Computed values

r²SCAN predicts that CaLaPtCu (F-43m) has a volume of 22.8 Å³ per atom. r2SCAN+rVV10 gives C24H24FeN6O2S2 (P-1) a volume of 9.7 Å³ per atom. r²SCAN gives RuRhAlSi (F-43m) a volume of 12.7 Å³ per atom. r²SCAN predicts that Sr8GaGe2 (C2/m) has a volume of 37.5 Å³ per atom. r²SCAN gives CsY(CO3)2 (C2/c) a volume of 14.2 Å³ per atom. r²SCAN gives ThWB4 (Cmmm) a volume of 11.4 Å³ per atom. r²SCAN gives Ca2SnBiN (P4/mmm) a volume of 23.0 Å³ per atom. r²SCAN predicts that Sr3Ni3Ga8 (Immm) has a volume of 19.3 Å³ per atom. r²SCAN gives V2Pd8Cu (Immm) a volume of 14.8 Å³ per atom. r2SCAN+U predicts that olivine FePO4 (Pnma) has a volume of 11.1 Å³ per atom. Measurements on it find a volume of 11.32 Å³/atom (diffraction). r²SCAN gives La4Si2Sb (I-42d) a volume of 30.4 Å³ per atom. r2SCAN+rVV10 gives La3CAs (Cmcm) a volume of 25.4 Å³ per atom. r2SCAN+rVV10 predicts that C24H26N4O14 (P-1) has a volume of 9.3 Å³ per atom. r2SCAN+rVV10 predicts that Cu2ZnTe3 (Cc) has a volume of 25.6 Å³ per atom. r²SCAN gives Ni4SnAs3 (Imm2) a volume of 14.7 Å³ per atom. r²SCAN predicts that Hf3NbPd2 (P4/mmm) has a volume of 18.7 Å³ per atom.